When Sc3CoIn2 in No. 123 (at a pressure of 5 GPa) is calculated with PBEsol+SOC, the density of states within about 0.2 eV of the Fermi level is 0.581 states/eV per atom and the largest orbital moment on one atom, in size is 0.026 μB.

We ran TASK on spinel nickel orthogermanate (at a pressure of 2.5 GPa) and found that its largest spin moment on one atom is 1.718 μB. When Ni2GeO4 (spinel, Fd-3m) at ambient pressure is measured, the ordered moment is 2.2 μB (for Ni, neutron diffraction).

We ran r2SCAN+D3(BJ) on In7GaSe5S3 in P3m1 and found that its hole mass (harmonic mean over directions) is 0.297 m_e.

When ZrTiSi in No. 189 is calculated with DFT-r2SCAN, the volume is 18 Å³ per atom.

When Cr2Ru in P-3m1 is calculated with vdW-DF (remark: doubtful), the density of states within about 0.2 eV of the Fermi level is 1.092 states/eV per atom, the spin polarisation near the Fermi level is 72.59 % and the largest spin moment on one atom is 1.821 μB.

When Ga5Sn3 in No. 123 is calculated with optB88-vdW, the formation energy is 0.1 eV per atom.

We ran SevenNet-l3i5+D3(BJ) (machine-learned potential) on C2N2Se3 in Pnma and found that its volume is 20 Å³ per atom. As measured, it has a volume of 21.32 Å³/atom (125 K, diffraction).

When BaMgSn2O6 in No. 146 is calculated with vdW-DF-cx, the hole mass (harmonic mean over directions) is 2.587 m_e.

When SbS3 in No. 63 is calculated with DFT-r2SCAN, the density of states within about 0.2 eV of the Fermi level is 0.523 states/eV per atom.

We ran DFT-PBEsol on TiZnPt10P2 in No. 139 and found that its density of states within about 0.4 eV of the Fermi level is 0.297 states/eV per atom.

When La2GeBr2 in No. 164 is calculated with HLE16 (remark: doubtful), the hole mass (harmonic mean over directions) is 3.049 m_e.

We ran DFT (LDA) on Sc5As4Se in Immm (remark: doubtful: it includes the strain energy of another functional's geometry) and found that its formation energy is -1.6 eV per atom.

We ran PET-OMat-S+D3(BJ) (machine-learned potential) on Cs4Ca4AsPSb2 in No. 39 and found that its bulk modulus is 19 GPa.

We ran DFT-r2SCAN on BaLi2SiS3Se in No. 1 and found that its calculated band gap is 2.9 eV.

We ran SevenNet-l3i5 (machine-learned potential) on Ca6Tl2O in No. 225 and found that its bulk modulus is 24 GPa.

When Ag8Al in No. 139 is calculated with DFT-r2SCAN (remark: doubtful), the density of states within about 0.2 eV of the Fermi level is 0.297 states/eV per atom.

When Pb4Zn3Te7 in R3m is calculated with DFT-r2SCAN, the density of states within about 0.4 eV of the Fermi level is 0.131 states/eV per atom.

We ran HSE06+D3(BJ) on AsSeF in No. 4 and found that its lowest optical phonon at the zone centre (negative if imaginary) is 64.82 cm⁻¹.

When a freestanding sheet of GeBiSbTe4 (in-plane strain: +2.4%, biaxial) is calculated with DFT-HSE06, the mean distance to the nearest neighbour is 2.945 Å, the height between the outermost atoms is 10.98 Å, the shortest distance from Bi to its first shell of neighbours is 3.104 Å and the longest distance from Bi to its first shell of neighbours is 3.192 Å.

When ZnSiSb2 in No. 33 is calculated with PET-OMAD-S (machine-learned potential), the formation energy is 0.0 eV per atom.

When ordered MnSi0.5Ge0.5 in No. 4 is calculated with DFT-r2SCAN, the density is 6.913 g/cm³, the mean distance to the nearest neighbour is 2.371 Å, the lattice constant a is 4.658 Å, the lattice constant b is 4.658 Å, the lattice constant c is 4.663 Å and the β of the conventional cell is 90.81 °.

We ran DFT-HSE06 on Cs3Rb2CuBiSb in No. 160 (at a pressure of 4 GPa) and found that its change in volume is -17.77 %.

We ran PET-OMat-S (machine-learned potential) on Na2NbBr4I2 in No. 139 (remark: without LO-TO splitting) and found that its highest zone-center phonon is 238 cm⁻¹.

When Hf2Zr2S7Se in No. 156 (+1% uniaxial strain parallel to [0001]) is calculated with rev-vdW-DF2, the electron effective mass is 0.61 electron masses.

We ran r2SCAN+SOC on Ba2Ga3Al4Ge in No. 115 ((001) biaxial strain, ε = +4.5%) and found that its volume is 24 Å³ per atom.

We ran HLE17 on a sheet of Ge2SeTe (-0.75% biaxial strain in its plane) (remark: doubtful) and found that its ionization energy is 5.3 eV.

When zirconium dodecaboride in No. 225 ((111) biaxial strain, ε = -1.2%) is calculated with DFT-PBEsol (remark: without LO-TO splitting), the highest zone-center phonon is 1144 cm⁻¹. Measurements on unstrained ZrB12 (Fm-3m) find a highest zone-centre phonon of 1090 cm⁻¹ (single crystal, polarised Raman scattering).

When CaMg5Ga2 in No. 71 is calculated with PET-OMAD-S (machine-learned potential), the formation energy is -0.2 eV per atom.

We ran DFT-PBEsol on CoPt6Sn in No. 123 (remark: doubtful) and found that its magnetocrystalline anisotropy (positive for an easy axis) is -0.032 meV/atom and its magnetocrystalline anisotropy per volume (positive for an easy axis) is -0.343 MJ/m³.

We ran DFT-r2SCAN on Pb2AuCuS2F2 in No. 115 and found that its hole mass (harmonic mean over directions) is 0.759 m_e.

We ran DFT (LDA) on TaCo2B in No. 14 and found that its calculated band gap is 0.0 eV.

We ran DFT (LDA) on PbRuO3 in No. 11 (at a pressure of 2 GPa) (remark: doubtful) and found that its hole mass (harmonic mean over directions) is 1.636 m_e.